Simulation summary

[GFN1-xTB (tight binding)] Ti3HfC4 (space group Cmmm), -1% biaxial strain in the (001) plane: volume = 10.2 Å³/atom
[PET-OMat-S (machine-learned potential)] Hf5Ti2N3 (space group R-3m): lowest optical phonon at the zone centre (negative if imaginary) = 35.38 cm⁻¹
[HSE06] Al2SSe2 (space group I41md): volume = 27.4 Å³/atom
[HISS] hexagonal BaPt (space group P63/mmc, no. 194): bulk modulus = 53 GPa
[SOGGA] TlRhCrO6 (space group P312): formation energy = -1.11 eV/atom
[PET-OMAD-S (machine-learned potential)] trigonal Nb2WSi3C6 (space group P3m1, no. 156): lowest optical phonon at the zone centre (negative if imaginary) = 23.37 cm⁻¹
[GLLB-SC] chalcopyrite copper thiogallate, -2% uniaxial strain along [110]: hole mass (harmonic mean over directions) = 0.549 m_e [expt.: unstrained CuGaS2 (I-42d): hole mass = 0.69 m_e (single crystal, Hall-effect analysis)]
[HSE06] Fe2Ir2Pd3 (space group R3m): calculated band gap = 0.00 eV
[PBEsol] Ba2CaTaO6 (space group C2/m): volume = 15.1 Å³/atom
[HSE06] rhombohedral Na4BaAs2 (space group R-3m, no. 166), +1% biaxial strain in the (10-10) plane: lattice constant c = 26.46 Å, density = 3.281 g/cm³, mean distance to the nearest neighbour = 3.024 Å, shortest distance from Ba to its first shell of neighbours = 3.548 Å, longest distance from Ba to its first shell of neighbours = 3.688 Å, strain normal to the (10-10) plane = -0.530 %
[LDA] tetragonal MgSc2Rh (space group P4/mmm, no. 123) (remark: doubtful): mean Fermi velocity = 2.902 10⁵ m/s
[r2SCAN+D3(BJ)-ATM] monoclinic C6Br6 (space group P21/c, no. 14): hole mass (harmonic mean over directions) = 1.373 m_e
[PET-OMat-S (machine-learned potential)] VPdGa (space group P63/mmc) (remark: not the ground state): lowest optical phonon at the zone centre (negative if imaginary) = 54.84 cm⁻¹
[r2SCAN+rVV10] trigonal Ce2TiO6 (space group P-3m1, no. 164) (remark: doubtful): electron effective mass = 3.97 m_e
[r²SCAN] YRu (space group P63/mmc): calculated band gap = 0.00 eV
[r²SCAN] HfZrTi2Nb4Ge4 (space group Amm2), at 16 GPa: lattice constant a = 5.226 Å, lattice constant b = 5.238 Å, lattice constant c = 14.23 Å, density = 8.758 g/cm³, mean distance to the nearest neighbour = 2.608 Å, shortest distance from Zr to its first shell of neighbours = 2.597 Å
[HSE06] MnRuP (space group P-62m) (remark: not the ground state): volume = 13.4 Å³/atom
[LDA] face-centered cubic argon, at 2 GPa (remark: doubtful): hole mass (harmonic mean over directions) = 1.458 m_e
[MACE-MPA-0 (machine-learned potential)] HfSeCl2 (space group R3m): formation energy = -1.00 eV/atom
[r²SCAN] orthorhombic Sn2Pb2GeSTe4 (space group Imm2, no. 44), +1% biaxial strain in the (001) plane: volume = 32.3 Å³/atom
[rVV10] HgMoO4 (space group C2/c), on the lattice of MnMoO4: shear modulus (Hill average) = 27.22 GPa, Young's modulus (Hill average) = 76.57 GPa, Poisson's ratio (Hill average) = 0.406
[TPSSh] rhombohedral calcium metastannate (CaSnO3) (space group R-3, no. 148), -1.5% biaxial strain in the (0001) plane: calculated smallest direct gap = 4.729 eV
[PET-OMat-S (machine-learned potential)] tetragonal HfZr4N4 (space group I4/m, no. 87): elastic constant C44 = 109.5 GPa, Poisson's ratio (Hill average) = 0.251, longitudinal speed of sound in a polycrystal = 6.681 km/s, transverse speed of sound in a polycrystal = 3.850 km/s, elastic Debye temperature = 535.7 K
[r2SCAN0] chalcopyrite AgAlSe2 (space group I-42d), +0.8% uniaxial strain along [110]: calculated band gap = 3.28 eV [expt.: unstrained AgAlSe2 (I-42d): band gap = 2.7 eV (powder, diffuse reflectance)]
[SevenNet-0 (machine-learned potential)] tetragonal TiRu2Ni (space group I-4m2, no. 119): shear modulus (Hill average) = 33.94 GPa, Young's modulus (Hill average) = 96.75 GPa, elastic constant C11 = 245.6 GPa, elastic constant C12 = 204.8 GPa, elastic constant C13 = 199.7 GPa, elastic constant C33 = 241.4 GPa
[r2SCAN+D3(BJ)-ATM] cubic Mo3W5 (space group Im-3m, no. 229), on the lattice of Nb3W5: calculated band gap = 0.00 eV
[PBEsol] orthorhombic LaY2RhPd2Al3 (space group Amm2, no. 38): volume = 19.8 Å³/atom
[evGW0@r2SCAN] monoclinic CsNa2TaSe3O (space group Cm, no. 8), at 1 GPa: calculated smallest direct gap = 4.800 eV
[SevenNet-l3i5 (machine-learned potential)] tetragonal BaTaNO2 (space group P4/mmm, no. 123): elastic constant C44 = 110.0 GPa, Poisson's ratio (Hill average) = 0.236, longitudinal speed of sound in a polycrystal = 6.213 km/s, transverse speed of sound in a polycrystal = 3.650 km/s, elastic Debye temperature = 497.6 K
[WC] trigonal Mg4SnSiO8 (space group P3m1, no. 156) (remark: doubtful: it includes the strain energy of another functional's geometry): formation energy = -2.57 eV/atom
[HSE06] rhombohedral MgAlInSnO6 (space group R3, no. 146): formation energy = -2.27 eV/atom
[MACE-MPA-0 (machine-learned potential)] LaIrGaSi (space group Cmcm): volume = 20.7 Å³/atom